ordered InTe0.25Se0.5S0.25 in P3m1, ordering with P3m1 symmetry, 12% of pairs unlike by r²SCAN+D3(BJ)-ATM -> mean electron effective mass 0.11 m_e
Pd5ZnSe in P4/mmm, on the lattice of Pd5CdSe by r²SCAN+rVV10 -> density of states within about 0.2 eV of the Fermi level 0.288 states/eV per atom
ordered Sr0.5Ca0.5TaO3 in I-42m, biaxially strained by +3% in the (110) plane by GGA-PBEsol (remark: doubtful) -> energy relative to the unstrained cell 30.08 meV/atom
Ga8NaPd in C2/m by GGA-PBEsol (remark: doubtful) -> mean distance from the Pd site to its 16 nearest neighbours 3.321 Å
AgNb in P4/mmm, biaxially strained by -3% in the (001) plane by optB88-vdW -> density of states within about 0.2 eV of the Fermi level 0.781 states/eV per atom, mean Fermi velocity 6.021 10⁵ m/s
HgTiV in I4mm by GGA-PBEsol -> formation energy 0.08 eV/atom
ordered PbS0.5Se0.5 in R-3m by LDA (remark: doubtful: the gap is so narrow that the bands may be crossed or inverted) -> computed band gap 0.11 eV; vs lab value: PbS0.5Se0.5 (alloy, Fm-3m): band gap = 0.33 eV (300 K)
Ba8Bi4OH2 in I4/mmm by GGA-PBEsol -> bulk modulus 34 GPa
ordered InGa0.5Al0.5O3 in Cm by revTPSS -> mean electron effective mass 0.22 m_e
CGe2Si9 in P3m1, biaxially strained by +1.6% in the (0001) plane by SevenNet-0 (machine-learned potential) -> energy relative to the unstrained cell 4.225 meV/atom, mean in-plane stress, positive in tension 2.170 GPa
CoMoZn2 in P4/mmm, [001], [110] shear strain component = +2.25% by RPBE -> density of states within about 0.2 eV of the Fermi level 1.006 states/eV per atom, mean Fermi velocity 2.654 10⁵ m/s, spin polarisation near the Fermi level -51.15 %, largest spin moment on one atom 1.552 μB
1T-chromium ditelluride in P-3m1 by rVV10 -> net magnetic moment 0.82 μB/atom; vs lab value: saturation moment per atom = 0.5667 μB
GeIn2Na2S6 in Cc by GGA-PBEsol -> volume 25.2 Å³/atom; vs lab value: volume = 25.07 Å³/atom (293 K, diffraction)
dilithium metasilicate (Li2SiO3) in Cmc21 by r²SCAN -> hole mass (harmonic mean over directions) 2.406 m_e
Co2FePd in P2/m by GGA-PBE -> density of states within about 0.2 eV of the Fermi level 0.861 states/eV per atom, mean Fermi velocity 3.085 10⁵ m/s, spin polarisation near the Fermi level -67.58 %, largest spin moment on one atom 2.770 μB
ClCr2P in R3m by rev-vdW-DF2 -> density 3.691 g/cm³, mean distance to the nearest neighbour 2.426 Å, lattice constant a 3.492 Å, lattice constant c 21.78 Å, mean distance from the Cr site to its first shell of neighbours 2.487 Å
BInNP in P3m1 by PET-OMAD-S+D3(BJ) (machine-learned potential) -> volume 14.8 Å³/atom
zinc metasilicate (ZnSiO3) in C2/m, -2.4% (010) biaxial strain, out-of-plane dimension fixed by GGA-PBE (remark: doubtful) -> energy relative to the unstrained cell 16.54 meV/atom
O6PtSr2Te in I4/m, biaxially strained by -1.5% in the (100) plane by SevenNet-l3i5 (machine-learned potential) -> energy relative to the unstrained cell 3.873 meV/atom, mean in-plane stress, positive in tension -3.030 GPa
rock-salt yttrium(III) nitride, biaxially strained by +0.8% in the (001) plane by LDA -> volume 14.1 Å³/atom; vs lab value: unstrained YN (Fm-3m): volume = 14.50 Å³/atom (diffraction)
CoFe2Ni in P-6m2 by PET-OMat-S (machine-learned potential) (remark: without LO-TO splitting) -> highest zone-center phonon frequency 276 cm-1
Ba2CaO9Ti3 in Cmmm, [001], [100] shear strain component = +3.6% by GGA-PBEsol (remark: doubtful: the result may have an error that comes from the set-up or the analysis) -> mean electron effective mass 0.55 m_e
BaCo2Lu2O7 in C2/m by PBE+U -> largest spin moment on one atom 2.120 μB
ordered Mg0.5Zn0.5O in Cm, -2.4% [010] uniaxial strain by TPSS -> mean electron effective mass 0.26 m_e